{"compound": "InBiTe2", "space_group": "No. 166", "method": "GGA-PBEsol", "volume [Å³/atom]": 31.9}
{"compound": "Sn2Ni4SeS5", "space_group": "No. 8", "method": "GGA-PBEsol", "volume [Å³/atom]": 16.7}
{"compound": "ScTaO4", "space_group": "No. 31", "method": "GGA-PBEsol", "volume [Å³/atom]": 19.3}
{"compound": "TiGaAl", "space_group": "No. 141", "method": "DFT-LDA", "volume [Å³/atom]": 14.9}
{"compound": "SrNiS3", "space_group": "P63/mmc", "method": "r²SCAN", "volume [Å³/atom]": 20.3}
{"compound": "Ba2CuAu4Sb3", "space_group": "No. 115", "method": "r²SCAN", "volume [Å³/atom]": 25.3}
{"compound": "CuAgB2Se4", "space_group": "I-4", "method": "GGA-PBEsol", "volume [Å³/atom]": 17.7}
{"compound": "Sc2Hf2Co3", "space_group": "No. 166", "method": "r2SCAN+rVV10", "volume [Å³/atom]": 16.7}
{"compound": "SrPb2Zr3F18", "space_group": "Immm", "method": "SevenNet-0+D3(BJ) (machine-learned potential)", "volume [Å³/atom]": 22.3}
{"compound": "MoRuAl4", "space_group": "No. 65", "method": "GGA-PBEsol", "volume [Å³/atom]": 14.4}
{"compound": "KGeF2Cl", "space_group": "No. 11", "method": "r²SCAN", "volume [Å³/atom]": 22.3}
{"compound": "Pd6AgGa2", "space_group": "No. 69", "method": "MACE-MPA-0 (machine-learned potential)", "volume [Å³/atom]": 15.4}
{"compound": "Fe5Co4Ge", "space_group": "No. 12", "method": "PET-OMat-S (machine-learned potential)", "volume [Å³/atom]": 11.6}
{"compound": "Sc5Bi3O4S8", "space_group": "No. 44", "method": "rev-vdW-DF2", "volume [Å³/atom]": 19.0}
{"compound": "Y3Cu2AgAl3", "space_group": "No. 174", "method": "GGA-PBEsol", "volume [Å³/atom]": 19.3}
{"compound": "K2PtSb2", "space_group": "No. 63", "method": "r²SCAN", "volume [Å³/atom]": 33.2}
{"compound": "ZrPdBi", "space_group": "No. 51", "method": "r2SCAN+D3(BJ)", "volume [Å³/atom]": 23.8}
{"compound": "Sc4PdNi2Zn", "space_group": "R-3m", "method": "r²SCAN", "volume [Å³/atom]": 16.9}
{"compound": "Ta3V3Co10", "space_group": "No. 44", "method": "PET-OMat-S (machine-learned potential)", "volume [Å³/atom]": 12.3}
{"compound": "CsAc2F7", "space_group": "No. 65", "method": "HSE", "volume [Å³/atom]": 23.6}
{"compound": "Zr2Nb2BiSb", "space_group": "No. 63", "method": "HSE", "volume [Å³/atom]": 21.4}
{"compound": "BaSrCa2Bi2S", "space_group": "Fmm2", "method": "PET-OMAD-S (machine-learned potential)", "volume [Å³/atom]": 34.2}
{"compound": "Hf4CoAg", "space_group": "No. 123", "method": "r²SCAN", "remark": "doubtful", "volume [Å³/atom]": 19.1}
{"compound": "GaB2P3", "space_group": "Imm2", "method": "SevenNet-l3i5 (machine-learned potential)", "volume [Å³/atom]": 13.8}
{"compound": "CsIF6", "space_group": "R-3", "method": "PET-MAD-S 1.6 (machine-learned potential)", "volume [Å³/atom]": 18.8}
{"compound": "Ba4Mg4AsP3O2", "space_group": "No. 38", "method": "GAM", "volume [Å³/atom]": 23.8}
{"compound": "Sc8C2N2SeS3", "space_group": "C2/m", "method": "GGA-PBEsol", "volume [Å³/atom]": 14.6}
{"compound": "WMoS4", "space_group": "Pc", "method": "HSE06+D3", "volume [Å³/atom]": 17.9}
{"compound": "Ba2CuF6", "space_group": "No. 64", "method": "HSE", "volume [Å³/atom]": 15.5, "expt.": "volume = 15.09 Å³/atom (diffraction)"}
{"compound": "Zn3CdSTe3", "space_group": "No. 160", "method": "r²SCAN", "volume [Å³/atom]": 27.6}
{"compound": "InYZn", "space_group": "No. 189", "method": "PET-OMAD-S (machine-learned potential)", "volume [Å³/atom]": 21.5}
{"compound": "Rb2MgIBr3", "space_group": "No. 12", "method": "PET-OMAD-S (machine-learned potential)", "volume [Å³/atom]": 36.6}